First-principles data

compound & symmetry & case & method & remark & result & expt. \\
\hline
In2AlGaSe2Te2 & - & sheet & WC & - & calculated energy gap 0.49 eV & - \\
rocksalt HfN & Fm-3m & (001) face, slab thickness = 13.5 Å & BLYP & - & near-Fermi-level density of states (DOS, window half-width ≈ 0.2 eV) 0.271 states/eV per atom & - \\
LiOH & - & neutral Li vacancy in a sheet, 24-atom supercell & PBE+D3(BJ) & - & EA 4.58 eV & - \\
La-Cu-Sn compound LaCu2Sn2 & P4/nmm & - & r2SCAN meta-GGA & doubtful & near-Fermi-level density of states (DOS, window half-width ≈ 0.2 eV) 0.327 states/eV per atom & - \\
InGaAl2N4 (indium gallium aluminum nitride) & Cm & Mg at the Al position (site 2 of 4), 1 out of 8 & HSE06 hybrid DFT & doubtful & total magnetic moment per cell 0.500 Bohr magnetons; maximum spin magnetic moment on a single atom 0.117 Bohr magnetons & - \\
Ta2MoReS8 & Cm & - & PBE+D3(BJ) & - & E_form -1.03 eV atom⁻¹ & - \\
VTiCN & R3m & - & AM05 & - & near-Fermi-level density of states (DOS, window half-width ≈ 0.4 eV) 0.423 states/eV per atom & - \\
Co3Ge2 & P-6m2 & (11-20) surface, 5.8 Å film & DFT (PBE) & doubtful: it includes the strain energy of another functional's geometry & γ_surf 1.49 J/m^2 & - \\
Mn-Fe compound MnFe2 & P-3m1 & - & MEAM (force field) & - & atomic volume 11.9 Å3/atom & - \\
InGaZnO4 (indium gallium zinc oxide) & R3m & - & HSE06@PBE & - & calculated largest energy gap near the Fermi level 2.851 eV; calculated electronic gap between occupied and empty levels 2.851 eV & InGaZnO4 (R-3m): band gap = 3.5 eV (single crystal) \\
B20 FeSi & - & - & DFT (PBEsol) & doubtful: the gap is so narrow that the bands may be crossed or inverted & calculated energy gap 0.14 eV & band gap = 0.05 eV (B20, at low temperature, approximate) \\
NbW2S6 & Cm & sheet, 1 layer & r2SCAN meta-GGA & - & E_vac − EF 5.94 eV & - \\
MgZn2O3 (magnesium zinc oxide) & Imm2 & (010) face, slab thickness = 4.9 Å & DFT (PBE) & - & EA 4.00 eV & - \\
SnGeSb2Te5 & Cm & (010) face, slab thickness = 12.2 Å & DFT (PBEsol) & - & EA 4.04 eV & - \\
Ti4SSe7 & Pm & As at the Se position (site 7 of 7), 1 out of 28 & r2SCAN meta-GGA & doubtful: it includes the strain energy of another functional's geometry & substitutional energy 1.14 eV & - \\
stishovite (SiO2) & - & (100) face, slab thickness = 12.6 Å & r2SCAN meta-GGA & - & valence band maximum below the vacuum level 9.00 eV & SiO2 (amorphous): ionisation energy = 9.4 eV \\
TiO2 (titanium oxide) & Pnma & (010) face, slab thickness = 5.7 Å & DFT (PBE) & - & calculated energy gap 3.42 eV & bulk TiO2 (anatase, I41/amd): band gap = 3.26 eV (powder, 300 K, UV-VIS-NIR reflection spectroscopy) \\
CuSnO2 & P4mm & sheet, 2 layers & rev-vdW-DF2 & - & energy of cleavage 0.27 J/m^2 & - \\
Sc2SiGeO7 & Cm & - & rigid-ion Morse (force field) & - & bulk modulus 161 GPa & - \\
NaMnAs (sodium manganese arsenide) & P4/nmm & - & DFT (PBEsol) & - & maximum spin magnetic moment on a single atom 3.225 Bohr magnetons & ordered moment = 4.01 μB (for Mn, at 14 K, by neutron diffraction) \\
SnPtS2Se2 & P2/m & - & r²SCAN+D3(BJ) & - & lattice parameter along the a axis 5.748 Å; lattice parameter b 3.699 Å; unit-cell parameter c 6.362 Å; calculated density 6.579 g/cm^3; ⟨dNN⟩ 2.468 Å; conventional unit cell angle β 91.08 ° & - \\
Au & - & (111)-oriented film, ≈12 Å thick, Au → Pt substitution at the outermost Au sites & DFT-LDA & doubtful & near-Fermi-level density of states (DOS, window half-width ≈ 0.2 eV) 0.564 states/eV per atom & - \\
GeSi5N8 & I-4 & B substituting for Si (site 2 of 2), 1 in 20 & DFT (PBE) & - & substitutional energy 2.89 eV & - \\
Li2CdSiO4 & Pmm2 & - & PBE0@PBE & - & calculated energy gap 3.97 eV & - \\